Relaxed structures from a DFT study of C on Y's site in YF3 (Pnma)

They can include metastable forms and reference structures, such as a clean host or a free molecule. Learned potentials proposed many of the starting structures, and made any amorphous part.

A periodic cell (CF72Y23, charge +1), relaxed in r2SCAN with forces of up to 0.40 eV/Å left:
96
Lattice="6.3732 -6.8609 4.3766 -6.3732 -6.8609 -4.3766 6.3732 0 -8.7532" pbc="T T T"
Y 2.324 -8.536 -10.735
F 1.042 -7.272 -9.318
F 3.005 -5.209 -9.078
Y 5.576 -1.666 -9.005
Y 5.457 -8.591 -8.945
Y 0.794 -5.161 -8.461
F 3.275 -8.511 -8.41
F 5.25 -3.886 -8.376
F 5.244 -10.628 -8.258
F 5.291 -6.393 -8.308
F -1.072 -6.484 -8.157
F 7.715 -11.154 -7.455
F 2.15 -10.728 -7.113
F 8.488 -6.404 -7.113
F 8.467 -3.86 -7.107
F 2.091 -3.847 -7.104
Y 4.111 -12.027 -6.951
F 6.572 -8.548 -6.977
F 2.084 -6.417 -7.044
F 0.107 -8.561 -6.94
F 6.479 -1.771 -6.934
Y 3.996 -5.126 -6.847
Y 2.335 -8.57 -6.347
Y 2.327 -1.705 -6.324
Y 8.73 -8.439 -6.208
F -0.207 -5.147 -6.174
F 6.218 -5.121 -6.245
F 4.228 -9.819 -6.054
F 4.261 -7.286 -6.114
F 4.219 -2.999 -6.089
F 4.19 -0.455 -6.022
F 6.012 -12.047 -5.924
F -2.233 -7.198 -5.944
F 7.455 -9.909 -5.037
F 1.076 -9.846 -4.948
F 1.059 -7.306 -4.866
F 7.392 -7.251 -4.898
F 9.363 -5.175 -4.853
F 0.983 -2.997 -4.916
F 7.435 -2.976 -4.905
F 3.136 -11.999 -4.767
F 3.032 -5.137 -4.791
Y 5.545 -8.575 -4.692
Y 5.522 -1.708 -4.689
Y -0.825 -8.582 -4.628
Y 0.936 -12.018 -4.328
Y 0.833 -5.132 -4.157
Y 7.206 -5.106 -4.127
F -2.972 -8.689 -3.97
F 9.653 -8.564 -4.049
F 3.356 -8.534 -4.023
F 3.318 -1.71 -3.973
F 11.544 -6.531 -3.888
F 5.284 -6.416 -3.878
F 5.299 -3.844 -3.895
F 5.319 -10.67 -3.806
F -1.057 -6.442 -3.822
F -1.12 -3.932 -3.805
F -0.875 -10.776 -3.688
F 2.151 -3.852 -2.759
F 2.049 -13.236 -2.721
F 2.084 -10.719 -2.736
F -3.935 -6.431 -2.72
F 2.167 -6.395 -2.733
F 8.479 -6.394 -2.703
Y 4.008 -12.012 -2.598
F 6.515 -8.575 -2.641
F 0.212 -8.665 -2.535
Y 4.023 -5.106 -2.511
F 0.077 -1.801 -2.545
Y -2.173 -5.27 -2.205
Y 2.403 -8.478 -2.043
F 6.212 -5.119 -1.867
Y 2.339 -1.729 -1.903
F 0.003 -5.222 -1.829
F -2.453 -3.119 -1.763
F -2.163 -9.897 -1.67
F -1.999 -7.415 -1.669
F 4.185 -9.865 -1.638
F 4.268 -7.252 -1.586
F 4.277 -3.008 -1.631
F 0.648 -12.03 -0.621
F 7.391 -7.331 -0.557
F 1.059 -3.11 -0.562
F 1.263 -9.965 -0.478
F 1.059 -7.401 -0.523
F 1.129 -0.661 -0.461
F 3.108 -5.144 -0.354
F 2.753 -11.589 -0.284
Y 5.5 -8.597 -0.202
C 1.47 -11.246 -0.011
Y 0.83 -5.152 0.278
F 3.277 -8.622 0.426
F 5.479 -6.371 0.693
Y 3.954 -5.108 1.86
F 4.265 -7.29 2.64

A periodic cell (CF72Y23, charge -1), relaxed in r2SCAN with forces of up to 0.37 eV/Å left:
96
Lattice="6.3732 -6.8609 4.3766 -6.3732 -6.8609 -4.3766 6.3732 0 -8.7532" pbc="T T T"
F 2.25 -6.422 -11.387
Y 2.307 -8.511 -10.729
F 1.028 -7.287 -9.253
F 3.016 -5.139 -9.156
Y 5.479 -8.574 -9.018
Y 5.556 -1.625 -9.022
Y 0.822 -5.141 -8.468
F 3.308 -8.505 -8.368
F 5.265 -3.83 -8.273
F 5.24 -10.581 -8.191
F 5.298 -6.412 -8.228
F -1.05 -6.442 -8.135
F 8.091 -10.57 -7.386
F 2.186 -10.696 -7.11
F 2.132 -6.409 -7.07
F 8.486 -6.395 -7.118
F 2.13 -3.828 -7.111
F 8.466 -3.82 -7.14
F 6.515 -8.496 -6.95
Y 4.112 -12.004 -6.859
F 0.152 -8.594 -6.912
Y 4.012 -5.113 -6.853
F 6.459 -1.733 -6.914
Y 2.371 -8.574 -6.296
Y 2.367 -1.671 -6.291
Y 8.715 -8.441 -6.241
F 6.219 -5.109 -6.196
F -0.12 -5.141 -6.137
F 6.099 -11.984 -5.971
F 4.245 -9.819 -5.982
F -2.119 -7.284 -5.987
F 4.24 -7.269 -6.025
F 4.225 -2.981 -6.04
F 4.224 -0.419 -5.97
F 7.44 -9.846 -4.976
F 1.104 -9.857 -4.859
F 1.111 -7.313 -4.883
F 7.406 -7.241 -4.887
F 9.353 -5.131 -4.859
F 1.083 -2.965 -4.929
F 7.432 -2.967 -4.896
F 3.066 -5.134 -4.767
F 3.052 -11.957 -4.715
Y -0.811 -8.587 -4.665
F -2.939 -5.033 -4.653
Y 5.54 -8.559 -4.63
Y 5.525 -1.696 -4.633
Y 0.839 -11.998 -4.065
Y 0.881 -5.128 -4.112
Y 7.226 -5.095 -4.09
F -1.122 -10.695 -3.997
F -2.998 -8.605 -3.995
F 3.35 -8.553 -3.957
F 9.653 -8.553 -4.038
F 3.321 -1.701 -3.974
F 11.484 -6.505 -3.858
F 5.318 -3.844 -3.863
F 5.349 -10.674 -3.764
F -0.929 -6.49 -3.798
F 5.319 -6.399 -3.847
F -0.915 -3.819 -3.757
F 2.15 -13.268 -2.669
F 2.141 -6.42 -2.698
F 8.534 -6.396 -2.724
F 2.149 -3.857 -2.733
F 2.134 -10.688 -2.572
F 6.547 -8.53 -2.585
F 0.121 -1.672 -2.581
F 0.184 -8.741 -2.459
Y -2.319 -5.215 -2.501
Y 4.025 -11.997 -2.407
Y 4.049 -5.117 -2.445
F -0.224 -11.952 -2.109
Y 2.393 -8.542 -1.928
Y 2.337 -1.69 -1.881
F -0.134 -5.213 -1.774
F 6.268 -5.106 -1.826
F -2.366 -3.055 -1.764
F -2.183 -9.835 -1.684
F -2.058 -7.323 -1.675
F 4.254 -7.289 -1.695
F 4.245 -2.962 -1.718
F 4.288 -9.812 -1.646
F 1.014 -3.074 -0.589
F 1.046 -7.406 -0.496
F 7.439 -7.27 -0.513
F 1.09 -0.619 -0.455
F 3.005 -5.146 -0.413
Y 5.558 -8.563 -0.257
F 0.932 -11.896 -0.032
C 1.096 -10.66 0.134
F 3.241 -8.617 0.341
Y 0.801 -5.126 0.27
F 5.253 -6.428 0.4
Y 4.02 -5.094 1.868
F 4.251 -7.296 2.616

A periodic cell (CF72Y23, charge -3, atomic moments summing to 1.3 μB), relaxed in r2SCAN with forces of up to 0.16 eV/Å left:
96
Lattice="6.3732 -6.8609 4.3766 -6.3732 -6.8609 -4.3766 6.3732 0 -8.7532" pbc="T T T"
F 2.226 -6.491 -11.375
Y 2.346 -8.528 -10.694
F 1.023 -7.292 -9.244
Y 5.504 -8.62 -8.971
F 3.086 -5.167 -9.045
Y 5.565 -1.61 -9.006
Y 0.83 -5.131 -8.491
F 3.247 -8.506 -8.384
F 4.985 -10.572 -8.197
F 5.321 -6.428 -8.178
F 5.325 -3.843 -8.176
F -1.046 -6.448 -8.146
F 2.157 -10.714 -7.12
F 2.102 -6.419 -7.062
F 8.464 -6.44 -7.136
F 2.122 -3.853 -7.071
F 8.467 -3.841 -7.139
Y 4.105 -12.008 -6.86
F 0.142 -8.604 -6.941
F 6.475 -1.73 -6.891
F 8.624 -10.679 -6.82
F 6.437 -8.53 -6.831
Y 4.006 -5.134 -6.847
Y 2.348 -8.587 -6.294
Y 8.737 -8.6 -6.282
Y 2.359 -1.693 -6.298
F -0.123 -5.14 -6.146
F 6.206 -5.144 -6.146
F 6.074 -11.974 -5.952
F -2.108 -7.324 -6.03
F 4.202 -7.276 -6.025
F 4.218 -3.004 -6.017
F 4.222 -0.456 -5.971
F 4.197 -9.827 -5.945
F 1.066 -9.88 -4.92
F 1.085 -7.306 -4.917
F 7.43 -7.278 -4.879
F 9.309 -5.139 -4.887
F 1.086 -2.985 -4.926
F 7.418 -2.99 -4.901
F 3.035 -12.016 -4.781
F 7.395 -9.815 -4.816
F 3.05 -5.146 -4.754
Y -0.826 -8.588 -4.663
F -2.904 -5.155 -4.708
Y 5.522 -8.566 -4.629
Y 5.529 -1.71 -4.64
Y 0.828 -12.016 -4.078
Y 0.84 -5.141 -4.091
Y 7.223 -5.137 -4.098
F -1.118 -10.715 -3.988
F -3.016 -8.611 -4.008
F 9.666 -8.604 -3.99
F 3.313 -8.548 -3.966
F 3.324 -1.724 -3.975
F 5.308 -6.417 -3.859
F 5.313 -3.862 -3.854
F 5.315 -10.691 -3.757
F -0.952 -6.482 -3.808
F 11.473 -6.506 -3.837
F -0.952 -3.817 -3.798
F 2.169 -13.294 -2.714
F 2.17 -10.721 -2.739
F 2.116 -6.41 -2.705
F 8.536 -6.423 -2.737
F 2.134 -3.861 -2.729
F 0.187 -1.647 -2.651
F 0.186 -8.625 -2.65
F 6.51 -8.533 -2.549
Y -2.419 -5.153 -2.522
Y 4.022 -5.143 -2.458
Y 4.013 -12.011 -2.409
F -0.223 -12.045 -2.124
Y 2.325 -8.6 -1.892
Y 2.332 -1.689 -1.879
F -0.162 -5.168 -1.788
F 6.248 -5.147 -1.84
F -2.154 -9.838 -1.734
F 4.221 -7.3 -1.718
F 4.232 -2.997 -1.712
F 4.247 -9.835 -1.636
F -2.051 -7.315 -1.649
F -2.012 -2.937 -1.639
F 1.021 -3.059 -0.584
F 1.014 -7.307 -0.544
F 7.449 -7.272 -0.539
F 1.082 -0.58 -0.498
F 3.008 -5.148 -0.417
C 1.091 -10.068 -0.336
Y 5.55 -8.567 -0.287
F 1.03 -11.359 -0.106
Y 0.801 -5.142 0.258
F 3.391 -8.53 0.413
F 5.246 -6.436 0.369
Y 4.015 -5.138 1.879
F 4.218 -7.274 2.664

A periodic cell (CF72Y23, charge -2, atomic moments summing to 0.7 μB), relaxed in r2SCAN with forces of up to 0.36 eV/Å left:
96
Lattice="6.3732 -6.8609 4.3766 -6.3732 -6.8609 -4.3766 6.3732 0 -8.7532" pbc="T T T"
F 2.22 -6.426 -11.371
Y 2.324 -8.508 -10.702
F 1.018 -7.294 -9.242
F 3.013 -5.127 -9.149
Y 5.508 -8.636 -8.98
Y 5.56 -1.623 -9.024
Y 0.818 -5.141 -8.472
F 3.281 -8.505 -8.371
F 5.048 -10.592 -8.209
F 5.285 -6.425 -8.2
F 5.274 -3.834 -8.232
F -1.052 -6.449 -8.137
F 2.172 -10.709 -7.111
F 2.123 -6.415 -7.072
F 8.459 -6.4 -7.099
F 2.128 -3.84 -7.099
F 8.455 -3.819 -7.143
Y 4.117 -12.012 -6.862
F 0.149 -8.603 -6.921
F 6.461 -8.486 -6.878
F 6.465 -1.738 -6.906
Y 4.003 -5.13 -6.848
Y 2.363 -8.589 -6.292
Y 2.368 -1.687 -6.291
Y 8.721 -8.464 -6.237
F 6.205 -5.124 -6.173
F -0.118 -5.153 -6.13
F 6.092 -11.983 -5.959
F 4.222 -9.827 -5.954
F -2.098 -7.321 -6.002
F 4.209 -7.273 -6.006
F 4.22 -3.001 -6.023
F 4.224 -0.448 -5.963
F 1.08 -9.87 -4.887
F 7.438 -9.856 -4.949
F 1.1 -7.318 -4.891
F 7.408 -7.262 -4.86
F 9.314 -5.151 -4.884
F 1.091 -2.983 -4.923
F 7.422 -2.98 -4.893
F 3.049 -11.996 -4.752
F 3.051 -5.147 -4.754
F -2.869 -5.155 -4.677
Y -0.814 -8.595 -4.643
Y 5.525 -8.569 -4.626
Y 5.526 -1.71 -4.628
Y 0.841 -12.013 -4.077
Y 0.862 -5.141 -4.089
Y 7.222 -5.111 -4.085
F -1.117 -10.703 -3.985
F -3.008 -8.598 -3.991
F 9.654 -8.567 -4.018
F 3.325 -1.723 -3.964
F 3.334 -8.568 -3.937
F 5.313 -6.403 -3.857
F -0.92 -6.509 -3.761
F 11.475 -6.527 -3.843
F 5.306 -3.856 -3.849
F -0.928 -3.818 -3.757
F 5.345 -10.681 -3.75
F 2.168 -13.296 -2.693
F 2.156 -10.713 -2.672
F 2.116 -6.427 -2.676
F 8.537 -6.412 -2.725
F 2.142 -3.867 -2.722
F 6.54 -8.545 -2.573
F 0.14 -1.665 -2.6
F 0.185 -8.744 -2.477
Y -2.374 -5.191 -2.517
Y 4.019 -12.015 -2.408
Y 4.032 -5.146 -2.439
F -0.243 -12.05 -2.151
Y 2.34 -1.694 -1.866
Y 2.371 -8.602 -1.844
F -0.175 -5.185 -1.76
F 6.263 -5.128 -1.837
F -2.179 -9.838 -1.717
F -2.058 -7.32 -1.652
F 4.255 -7.315 -1.739
F -2.277 -3.02 -1.702
F 4.235 -2.991 -1.695
F 4.274 -9.849 -1.608
F 1.008 -3.073 -0.587
F 1.024 -7.35 -0.485
F 7.453 -7.281 -0.522
F 1.085 -0.602 -0.468
F 2.999 -5.157 -0.401
Y 5.563 -8.563 -0.269
F 1.014 -11.541 -0.246
C 1.306 -10.274 -0.067
F 5.248 -6.426 0.345
Y 0.783 -5.137 0.275
F 3.362 -8.461 0.377
F 1.946 -10.369 1.307
Y 4.01 -5.111 1.863
F 4.249 -7.281 2.636

A periodic cell (CF72Y23, atomic moments summing to 0.7 μB), relaxed in r2SCAN with forces of up to 0.20 eV/Å left:
96
Lattice="6.3732 -6.8609 4.3766 -6.3732 -6.8609 -4.3766 6.3732 0 -8.7532" pbc="T T T"
F 2.323 -6.45 -11.43
Y 2.337 -8.523 -10.706
F 1.053 -7.279 -9.268
F 3.071 -5.153 -9.018
Y 5.584 -1.649 -8.979
Y 5.451 -8.584 -8.942
Y 0.827 -5.142 -8.482
F 3.272 -8.526 -8.376
F 5.214 -10.632 -8.262
F -1.057 -6.462 -8.183
F 5.317 -6.422 -8.215
F 5.323 -3.879 -8.203
F 2.149 -10.73 -7.093
F 8.482 -6.442 -7.127
F 2.103 -3.864 -7.057
F 8.463 -3.871 -7.113
F 8.697 -10.666 -7.041
F 2.09 -6.419 -7.033
Y 4.14 -12.012 -6.928
F 0.103 -8.552 -6.928
F 6.541 -8.59 -6.94
F 6.494 -1.739 -6.9
Y 4.01 -5.133 -6.803
Y 2.328 -8.566 -6.316
Y 8.781 -8.599 -6.263
Y 2.341 -1.712 -6.329
F -0.207 -5.153 -6.16
F 6.229 -5.154 -6.177
F 4.237 -7.288 -6.067
F 6.09 -11.986 -5.969
F 4.219 -9.811 -6.032
F -2.218 -7.21 -5.963
F 4.214 -3.005 -6.033
F 4.212 -0.458 -6.014
F 7.445 -9.858 -4.887
F 1.048 -9.839 -4.948
F 7.444 -7.291 -4.908
F 1.011 -3.016 -4.911
F 7.439 -2.985 -4.893
F 3.137 -11.983 -4.785
F 1.028 -7.297 -4.842
F 9.372 -5.147 -4.847
Y 5.565 -8.569 -4.691
F 3.023 -5.164 -4.737
Y 5.536 -1.714 -4.668
Y -0.852 -8.572 -4.603
Y 0.929 -12.013 -4.321
Y 0.782 -5.138 -4.102
Y 7.231 -5.136 -4.129
F -3.007 -8.657 -3.975
F 9.675 -8.586 -4.011
F 3.347 -8.53 -3.985
F 3.338 -1.724 -3.963
F 11.574 -6.49 -3.878
F 5.313 -6.424 -3.878
F 5.313 -3.856 -3.873
F 5.319 -10.677 -3.805
F -1.121 -6.423 -3.819
F -1.148 -3.907 -3.848
F -0.914 -10.776 -3.721
F 2.105 -13.267 -2.812
F 2.104 -10.696 -2.783
F 2.124 -6.412 -2.679
F 8.515 -6.402 -2.716
F 2.139 -3.87 -2.732
Y 4.015 -12.014 -2.601
F 6.484 -8.583 -2.584
F 0.18 -1.752 -2.648
F 0.196 -8.672 -2.527
Y 4.017 -5.121 -2.513
Y -2.344 -5.142 -2.284
Y 2.394 -8.518 -1.98
F 6.216 -5.136 -1.865
Y 2.333 -1.725 -1.912
F -0.094 -5.193 -1.809
F -2.165 -9.872 -1.687
F 4.158 -9.923 -1.618
F -2.045 -7.334 -1.617
F 4.275 -7.265 -1.643
F -2.012 -2.952 -1.613
F 4.27 -3.014 -1.623
F 0.278 -11.941 -1.386
F 7.415 -7.314 -0.594
F 1.047 -3.08 -0.559
F 2.312 -11.982 -0.524
F 1.127 -10.152 -0.453
F 1.038 -7.451 -0.501
F 1.096 -0.583 -0.533
C 1.07 -11.519 -0.4
F 3.094 -5.16 -0.367
Y 5.528 -8.595 -0.247
Y 0.816 -5.162 0.27
F 3.319 -8.551 0.352
F 5.466 -6.377 0.646
Y 3.942 -5.141 1.865
F 4.256 -7.263 2.655

A periodic cell (CF72Y23, charge -5), relaxed in r2SCAN with forces of up to 0.21 eV/Å left:
96
Lattice="6.3732 -6.8609 4.3766 -6.3732 -6.8609 -4.3766 6.3732 0 -8.7532" pbc="T T T"
F 2.185 -6.564 -11.405
Y 2.382 -8.588 -10.679
F 1.027 -7.343 -9.241
F 2.939 -5.119 -9.13
Y 5.612 -8.728 -8.959
Y 5.577 -1.704 -9.008
F 5.073 -6.217 -8.546
Y 0.804 -5.173 -8.462
F 3.274 -8.583 -8.398
F 5.081 -10.777 -8.313
F -1.059 -6.514 -8.14
F 5.356 -3.823 -8.135
F 2.141 -10.771 -7.133
F 2.106 -6.465 -7.111
F 8.496 -3.917 -7.119
F 8.612 -10.739 -7.038
F 0.14 -8.637 -6.955
F 6.495 -7.049 -6.991
F 2.135 -3.932 -6.989
Y 4.137 -12.049 -6.887
C 6.477 -8.68 -6.876
Y 4.016 -5.172 -6.888
F 6.501 -1.781 -6.878
Y 8.696 -8.682 -6.311
Y 2.372 -8.628 -6.31
Y 2.361 -1.74 -6.297
F -0.138 -5.176 -6.15
F 6.146 -4.949 -6.062
F 6.093 -12.03 -5.952
F -2.121 -7.375 -6.039
F 4.132 -7.263 -6.024
F 4.209 -3.041 -5.984
F 4.237 -0.498 -5.961
F 4.102 -9.962 -5.922
F 1.047 -9.939 -4.977
F 1.057 -7.317 -4.981
F 1.076 -3.032 -4.908
F 7.452 -3.021 -4.874
F 3.042 -12.113 -4.778
F 7.553 -7.298 -4.75
F -3.023 -5.212 -4.755
F 3.058 -5.165 -4.758
F 9.334 -5.212 -4.842
F 7.506 -9.92 -4.694
Y -0.825 -8.626 -4.681
Y 5.585 -8.63 -4.745
Y 5.551 -1.759 -4.661
Y 0.846 -12.057 -4.081
Y 0.822 -5.181 -4.075
Y 7.227 -5.189 -4.084
F -1.092 -10.771 -3.968
F -3.019 -8.679 -4.032
F 3.253 -8.58 -4.024
F 3.329 -1.763 -3.969
F 9.745 -8.671 -3.917
F -0.988 -6.503 -3.865
F 5.328 -6.447 -3.891
F -1.004 -3.871 -3.855
F 5.304 -10.754 -3.779
F 11.52 -6.59 -3.817
F 5.332 -3.875 -3.808
F 2.207 -10.762 -2.815
F 0.252 -8.626 -2.781
F 2.158 -6.471 -2.785
F 2.159 -3.885 -2.766
F 2.173 -13.362 -2.728
F 8.557 -6.442 -2.662
F 0.199 -1.746 -2.671
F 6.54 -8.582 -2.515
Y -2.461 -5.213 -2.531
Y 4.014 -5.195 -2.49
Y 4.001 -12.054 -2.416
F -0.104 -12.078 -2.072
Y 2.342 -8.647 -1.922
F -0.084 -5.173 -1.878
Y 2.331 -1.759 -1.871
F -2.139 -9.906 -1.752
F -2.074 -7.409 -1.76
F 6.243 -5.215 -1.834
F 4.263 -9.881 -1.682
F 4.248 -7.333 -1.732
F 4.249 -3.046 -1.709
F -2.001 -3.08 -1.625
F 1.06 -9.852 -0.725
F 1.034 -7.271 -0.66
F 1.04 -3.131 -0.575
F 7.445 -7.325 -0.516
F 2.972 -5.154 -0.521
F 1.077 -0.633 -0.524
Y 5.536 -8.618 -0.302
F 3.378 -8.613 0.332
Y 0.803 -5.272 0.306
F 5.267 -6.472 0.394
F 2.38 -6.447 1.54
Y 4.128 -5.181 1.979
F 4.339 -7.355 2.674

A periodic cell (CF72Y23, charge +1), relaxed in r2SCAN with forces of up to 0.33 eV/Å left:
96
Lattice="6.3732 -6.8609 4.3766 -6.3732 -6.8609 -4.3766 6.3732 0 -8.7532" pbc="T T T"
Y 2.282 -8.704 -10.685
F 1.089 -7.253 -9.443
F 2.991 -5.133 -9.219
Y 5.444 -8.354 -9.141
Y 5.572 -1.679 -9.003
Y 0.804 -5.151 -8.496
F 5.543 -10.881 -8.367
F 3.327 -8.596 -8.428
F 5.249 -6.368 -8.329
F 5.292 -3.861 -8.233
F -1.027 -6.486 -8.136
F 6.519 -8.643 -7.192
F 2.148 -10.788 -7.083
F 2.145 -6.471 -7.142
F 8.463 -6.454 -7.132
F 2.119 -3.895 -7.123
F 8.478 -3.914 -7.085
F 8.658 -10.638 -7.03
F 0.184 -8.603 -6.961
F 6.479 -1.8 -6.901
Y 4.017 -12.123 -6.784
Y 4 -5.136 -6.841
Y 2.341 -1.767 -6.356
Y 2.369 -8.608 -6.332
Y 8.744 -8.598 -6.291
F 4.29 -9.887 -6.156
F 6.222 -5.167 -6.228
F 4.274 -7.327 -6.104
F -0.113 -5.177 -6.137
F 6.021 -12.019 -5.978
F -2.102 -7.348 -5.965
F 4.211 -3.024 -6.019
F 4.17 -0.487 -5.954
F 7.367 -9.866 -4.955
F 7.377 -7.322 -4.987
F 1.094 -9.87 -4.908
F 1.12 -7.346 -4.893
F 1.116 -3.007 -4.922
F 7.437 -3.02 -4.863
F 3.072 -5.185 -4.777
F 9.402 -5.119 -4.839
F 3.109 -12.022 -4.74
Y 5.533 -8.62 -4.662
Y -0.792 -8.603 -4.614
F -3.005 -5.215 -4.629
Y 5.515 -1.726 -4.617
Y 0.963 -12.026 -4.23
F 9.648 -8.636 -4.058
Y 0.896 -5.168 -4.12
Y 7.21 -5.186 -4.145
F 3.358 -8.602 -4.01
F -2.987 -8.655 -3.904
F 5.315 -6.452 -3.869
F 5.336 -3.882 -3.853
F 3.386 -1.756 -3.885
F 5.292 -10.719 -3.772
F 11.446 -6.551 -3.817
F -0.915 -6.509 -3.751
F -0.921 -3.838 -3.839
F -0.899 -10.783 -3.675
F 8.492 -6.478 -2.772
F 2.114 -13.261 -2.66
F 2.125 -10.709 -2.666
F 2.192 -6.456 -2.709
F 2.181 -3.899 -2.705
F 6.513 -8.584 -2.586
F 0.222 -1.701 -2.59
Y 4.065 -5.136 -2.477
Y -2.303 -5.017 -2.517
Y 4.044 -12.041 -2.353
F 0.159 -8.672 -2.433
Y 2.472 -8.542 -1.951
Y 2.371 -1.735 -1.864
F -2.409 -7.211 -1.772
F -0.12 -5.19 -1.792
F 6.261 -5.167 -1.82
F -1.993 -2.922 -1.709
F -2.109 -9.897 -1.609
F 4.271 -9.846 -1.621
F 4.32 -7.26 -1.624
F 4.303 -3.064 -1.561
F -0.046 -11.953 -1.356
F 1.068 -7.353 -0.556
F 7.493 -7.31 -0.56
F 1.038 -10.279 -0.453
F 1.071 -3.101 -0.537
F 1.135 -0.65 -0.397
F 3.1 -5.178 -0.346
C 0.316 -11.384 -0.186
Y 5.608 -8.573 -0.238
F 3.306 -8.564 0.321
Y 0.81 -5.146 0.253
F 0.915 -12.203 0.58
F 5.487 -6.398 0.655
Y 3.942 -5.206 1.829
F 4.245 -7.268 2.65

A periodic cell (CF72Y23, charge +1), relaxed in r2SCAN with forces of up to 0.36 eV/Å left:
96
Lattice="6.3732 -6.8609 4.3766 -6.3732 -6.8609 -4.3766 6.3732 0 -8.7532" pbc="T T T"
Y 2.354 -8.714 -10.614
F 1.05 -7.25 -9.446
F 2.917 -5.161 -9.151
Y 5.567 -8.694 -8.977
Y 5.61 -1.841 -9.049
F 5.246 -6.384 -8.451
F 3.244 -8.61 -8.385
Y 0.752 -5.147 -8.439
F 5.266 -4.003 -8.443
F 6.939 -12.214 -8.308
F 5.097 -10.669 -8.193
F -1.11 -6.487 -8.22
F 8.39 -10.962 -7.265
F 2.067 -10.715 -7.058
F 2.086 -6.434 -7.106
F 2.104 -3.856 -7.1
F 0.129 -8.554 -7.042
F 8.622 -6.434 -7.01
F 8.551 -3.932 -7.015
F 6.536 -1.796 -7.001
F 6.541 -8.498 -6.911
Y 3.998 -11.921 -6.817
Y 3.983 -5.163 -6.836
Y 2.288 -8.57 -6.291
F 6.213 -5.186 -6.25
Y 2.315 -1.7 -6.298
F 4.343 -0.425 -6.28
Y 8.74 -8.469 -6.181
F -0.219 -5.157 -6.197
F 4.243 -7.291 -6.129
F 4.263 -3.006 -6.142
F 6.032 -12.009 -5.967
F 4.173 -9.821 -5.99
F -2.224 -7.187 -5.925
F 7.434 -9.89 -4.987
F 0.971 -9.831 -4.906
F 0.951 -7.282 -4.935
F 0.972 -3.02 -4.937
F 7.375 -3.042 -4.906
F 3.041 -12.034 -4.765
F 7.405 -7.264 -4.84
F 3.009 -5.16 -4.838
Y 5.503 -8.559 -4.664
F 9.424 -5.214 -4.688
Y 5.522 -1.718 -4.714
Y -0.916 -8.562 -4.604
Y 0.831 -5.153 -4.158
Y 0.765 -12.014 -4.098
F 3.317 -1.653 -4.113
F 9.688 -8.582 -3.996
F 3.295 -8.542 -4.017
Y 7.167 -5.146 -4.046
F -1.155 -10.727 -3.949
F -3.095 -8.586 -3.93
F 5.254 -6.423 -3.872
F 5.255 -3.869 -3.883
F 5.28 -10.672 -3.809
F -1.101 -6.4 -3.699
F -1.111 -3.955 -3.705
F -4.004 -6.202 -3.022
F 2.12 -13.314 -2.754
F 2.141 -10.707 -2.799
F 2.155 -6.447 -2.795
F 2.17 -3.83 -2.822
Y 3.968 -12.013 -2.592
F 6.497 -8.585 -2.612
F 0.082 -8.532 -2.565
F 8.468 -6.414 -2.644
F 0.067 -1.847 -2.552
Y 3.986 -5.149 -2.437
F -0.11 -11.976 -2.032
Y 2.308 -1.721 -1.953
Y 2.282 -8.587 -1.944
Y -1.875 -5.211 -1.908
F 0.217 -5.166 -1.782
F 6.188 -5.164 -1.831
F -2.096 -9.869 -1.683
F -2.26 -7.365 -1.653
F 4.191 -7.367 -1.657
F 4.209 -2.921 -1.708
F -2.275 -3.02 -1.648
F 4.146 -9.967 -1.548
F 1.066 -9.76 -0.528
F 1.087 -7.277 -0.479
F 7.353 -7.337 -0.503
F 1.104 -3.12 -0.511
F 1.009 -0.625 -0.535
F 2.536 -11.86 -0.425
F 3.036 -5.168 -0.4
Y 5.464 -8.627 -0.244
Y 0.942 -5.215 0.377
F 3.336 -8.611 0.548
F 5.232 -6.496 0.515
C 1.807 -12.012 0.669
Y 4.142 -5.144 1.988
F 4.377 -7.224 2.958
